| Crystal | Symmetry | System | Theory | Remark | Result | expt. |
|---|---|---|---|---|---|---|
| Zr₄CuGe | I422, No. 97 | - | r2SCAN | - | ρ 7.06 g cm⁻³; ΔE vs. competing phases 28 meV per atom; cohesive energy E_c 5.53 eV/atom; density of states at the Fermi energy 1.22 per eV per atom | - |
| Ca₃Ga₃N₅ | P1̄, No. 2 | - | HSE06 | - | computed min. direct gap 2.91 eV; computed E_g^SOC 2.91 eV | - |
| K2AuP | Cmcm | (100) surface | r2SCAN+rVV10 | - | ionization potential 1.69 eV | - |
| Mn₂Fe₇ | P3̄m1, No. 164 | (011̄1) facet | r2SCAN | - | E_surf 2.08 J/m^2 | - |
| defect chalcopyrite HgGa₂S₄ | I4̄, No. 82 | - | r2SCAN+rVV10 | - | ρ 4.96 g cm⁻³; ΔE vs. competing phases -26 meV per atom; cohesive energy E_c 3.41 eV/atom | density = 5 g/cm³ (defect chalcopyrite) |
| ScNb₂O₆ | P2₁/c, No. 14 | (101̄) facet | r2SCAN | - | WF 4.38 eV | - |
| Ca₆N₃I₂F | P3̄m1, No. 164 | - | HSE06 | - | computed E_g 2.96 eV | - |
| Er₂O₂Se | P3̄m1, No. 164 | - | HSE06 | 4f levels left out | computed E_g 3.10 eV | - |
| CaMnFeGe₂ | P4/nmm, No. 129 | (104) facet | r2SCAN | perhaps lowered by a distortion | E_surf 1.18 J/m^2 | - |
| Y2FeCo2 | Immm | (013) surface | r2SCAN | - | E_surf 1.36 J/m^2 | - |
| Ti₄SiN₃ | P6₃/mmc, No. 194 | - | PBEsol+DMFT at 600 K | - | minimum of the magnetic-ion character at the VBM and at the CBM (DMFT, 0 if gapless or if the gap is set by a wide band) 0.00 % | - |
| TiCoBi | F4̄3m, No. 216 | - | r2SCAN | - | ρ 9.77 g cm⁻³; cohesive energy E_c 4.17 eV/atom | - |
| As₂TeSe₂ | C2/m, No. 12 | - | HSE06 | - | computed min. direct gap 1.28 eV | - |
| WMo₃ | Fm3̄m, No. 225 | (211) facet | r2SCAN | - | E_surf 3.27 J/m^2 | - |
| Ag₂NiO₂ | C2/m, No. 12 | - | r2SCAN | the magnetic order is undecided | total magnetic moment per atom 0.00 μ_B/atom | - |
| Ga₂Si₂O₇ | P2₁/c, No. 14 | - | HSE06 | - | V/N 11.0 Å^3/atom | - |
| Bi₃AlSb₂O₁₁ | Pc, No. 7 | - | r2SCAN | - | total magnetic moment per atom 0.00 μ_B/atom | - |
| Co10RuB3 | Fm-3m | - | r2SCAN | - | total magnetic moment per atom 1.02 μ_B/atom | - |
| Sr₂(CN₂)F₂ | P3̄m1, No. 164 | - | r2SCAN+rVV10 | - | computed E_g 4.03 eV | - |
| bixbyite-type Pm₂O₃ | - | - | HSE06 | 4f levels left out | computed E_g 5.19 eV | - |
| Al₂IrO₆ | P321, No. 150 | - | r2SCAN | - | ρ 6.70 g cm⁻³; ΔE vs. competing phases 84 meV per atom; cohesive energy E_c 5.56 eV/atom | - |
| Fe₄Ni | Fmmm, No. 69 | (115) facet | r2SCAN | - | E_surf 2.42 J/m^2 | - |
| rutile TiO₂ | - | - | r2SCAN+U | - | enthalpy of formation -3.29 eV/atom | formation enthalpy = -945 kJ/mol (rutile, 298.15 K) |
| LiInAs₂O₇ | C2, No. 5 | - | AFQMC on the volume (with the RPA's size correction) | - | B_AFQMC 96.6 GPa; AFQMC atomic volume 12.55 Å^3/atom; AFQMC volume correction -0.9 % | - |
| CdGaSbS | R3m, No. 160 | - | r2SCAN | - | V/N 27.2 Å^3/atom | - |
| FeNi₅ | C2/m, No. 12 | - | r2SCAN | - | enthalpy of formation -0.05 eV/atom | - |
| rhombohedral Mn₅Al₈ | - | - | PBEsol+DMFT at 600 K with a fixed double counting, paramagnetic | - | gap in the paramagnetic DMFT spectral function 0.0 eV; largest equal-time local moment ⟨m_z²⟩^(1/2) from dynamical mean-field theory (DMFT) 2.87 μ_B; DMFT persistent local moment 2.31 μ_B | - |
| YTaN₂ | Pnma, No. 62 | (110) facet | r2SCAN | - | E_surf 1.81 J/m^2 | - |
| Sc₂Co | I4/mcm, No. 140 | - | PBEsol | - | V/N 17.9 Å^3/atom | volume = 19.04 Å³/atom (diffraction) |
| Sr₂Hf₃O₈ | C2/m, No. 12 | - | HSE06 | - | V/N 15.2 Å^3/atom | - |
| Co₂GaAl | Fm3̄m, No. 225 | - | r2SCAN | - | magnetic polarization (J = μ_0M) from r2SCAN 0.00 T | - |
| Na3AlAs2 | Ibam | - | r2SCAN | - | ρ 2.82 g cm⁻³; ΔE vs. competing phases -42 meV per atom; cohesive energy E_c 2.76 eV/atom | density = 2.8 g/cm³ (orthorhombic, calculated from lattice parameters, X-ray) |